Computed values

LDA (VWN) run on SrAgCuSi2 (space group No. 22) finished: theoretical bandgap energy = 0.0 eV
HSEsol run on CoSbS4 (space group No. 12) finished: theoretical bandgap energy = 0.7 eV
HSE06 run on CaRuO4 (space group No. 88) finished: theoretical bandgap energy = 2.0 eV
DD-RSH-CAM run on CaAuF5 (space group No. 2), biaxial ε∥ = +1%, (001) plane finished: theoretical bandgap energy = 8.8 eV
SOGGA run on PdTe2 (space group No. 205) finished: theoretical bandgap energy = 0.0 eV; vs expt.: PdTe2 (P-3m1): band gap = 0 eV (a metal, no gap)
GFN1-xTB (tight binding) run on Ge2Si2C (space group R3m) finished: theoretical bandgap energy = 0.0 eV
HISS run on Rb2Li2PtO4 (space group No. 12) finished: theoretical bandgap energy = 3.8 eV
evGW0@r2SCAN run on ordered AgGaTe0.5Se1.5 (space group No. 5) finished: theoretical bandgap energy = 1.3 eV